Simulation summary

NbTa2C3 [I4/mmm], (001) slab, slab thickness = 20.2 Å | PBE | density of electronic states g(E) within roughly 0.2 eV on either side of the Fermi level: 0.311 states/eV per atom
fluorite-type In2Pt, (111) slab, slab thickness = 3.7 Å | PBEsol | vacuum work function: 3.83 eV
Sn2AgAu [P-3m1] | PET-MAD-S 1.6 (machine-learned potential) | formation energy from the elements: -0.04 eV per atom
ordered Ge0.625Si0.375 [R3m], neutral point defect Ge_i, supercell size: 32 atoms, chemical potential limit: Si-rich | PET-OMat-S (machine-learned potential) | ΔE_f: 3.40 eV
ordered Ta0.2Nb0.8N [P-6m2], point defect Mo_Ta, substitution level 1/4 | PBEsol | ΔE_sub: 1.24 eV
YSc2N3 [Immm], C substituting for N (site 2 of 2), 6.67% C | PBEsol | cell parameter a: 3.259 Å | lattice parameter b: 4.621 Å | unit-cell parameter c: 9.806 Å | avg. dopant–NN distance (6 neighbors): 2.340 Å | change in average atomic volume: 0.694 %
ScNaSTe [R3m] | PBE | mean atomic volume: 24.5 Å³ per atom
molybdenum phosphide [P6_3/mmc] | PBEsol | calculated band gap E_g: 0.00 eV [measured: MoP (P-6m2): band gap = 0 eV (a metal, no gap)]
ordered Ge0.5Sn0.5C [R3m] | PBE | density of electronic states g(E) within roughly 0.2 eV on either side of the Fermi level: 0.062 states/eV per atom
ordered Ga0.5Al0.5Sb0.25As0.75 [C2], point defect Cd_Al (next to 4 As), substitution level 1/12 | LDA (remark: doubtful: it includes the strain energy of another functional's geometry) | ΔE_sub: 1.00 eV
ordered Hf0.5Zr0.5Si0.25Ge0.75O4 [P-4m2] | PBEsol | mean atomic volume: 11.4 Å³ per atom
LaKC2O6 [Pmn2_1], (100) slab, slab thickness = 5.1 Å | PBEsol | ⟨d_NN⟩: 1.514 Å | film thickness measured between the outermost atomic centers: 4.573 Å | closest atom–atom distance: 1.234 Å
cobalt aluminum oxide [Fd-3m], point defect Zn_Co, substitution level 1/4 | HSE06 (remark: doubtful) | calculated largest gap near E_F: 4.996 eV [measured: CoAl2O4 (Fd-3m): band gap = 3.9 eV (powder, nanostructure, diffuse reflectance)]
As2Se3 [C2/m], sheet, 2 layers | r2SCAN | ionization potential: 5.30 eV
Al4N3P [P3m1], point defect C_N (site 3 of 3), 8.33% C-doped | PBEsol | cell parameter a: 3.256 Å | unit-cell parameter c: 10.88 Å | avg. dopant–NN distance (4 neighbors): 1.951 Å | change in average atomic volume: -0.024 %
ordered Ga0.5Al0.5N [Pmn2_1], (100) slab, slab thickness = 6.3 Å | PET-MAD-S 1.6 (machine-learned potential) | surface formation energy: 2.18 J m-2
CsNaF2 [R-3m], (11-20) surface, 3.8 Å film | PBEsol | ionization potential: 5.53 eV
AuPt [P-6m2], (11-20) slab, slab thickness = 4.2 Å | PET-OMAD-S (machine-learned potential) | surface formation energy: 1.73 J m-2
α-quartz germania [P3_221] | r2SCAN (remark: doubtful: it includes the strain energy of another functional's geometry) | formation energy from the elements: -1.73 eV per atom [measured: formation enthalpy = -550 kJ/mol (298 K, thermochemical tables)]
W2NbCN2 [P-6m2], -2.4% biaxial strain in the (0001) plane, indexed on the ordered cell | PBEsol | cell parameter a: 2.829 Å | unit-cell parameter c: 8.618 Å
Ti2ZrPb3O9 [Pmm2], point defect N_O (site 2 of 6), 5.56% N-doped | PBEsol+U (remark: doubtful: the moment doesn't fit the electron count, so bands are partly filled on this k-mesh) | M_tot per cell: 0.812 Bohr magnetons | maximum local spin moment: 0.511 Bohr magnetons
ordered Hf0.5Ti0.5O2 [Pmc2_1], point defect Sc_Ti, substitution level 1/4 | PBEsol | M_tot per cell: 0.999 Bohr magnetons | maximum local spin moment: 0.160 Bohr magnetons
GaMg2Li [Fm-3m] | PBE (remark: doubtful) | cell parameter a: 6.693 Å [measured: a = 6.569 Å (diffraction)]
scandium aluminate [R32] | PBEsol (remark: doubtful: it includes the strain energy of another functional's geometry) | formation energy from the elements: -3.31 eV per atom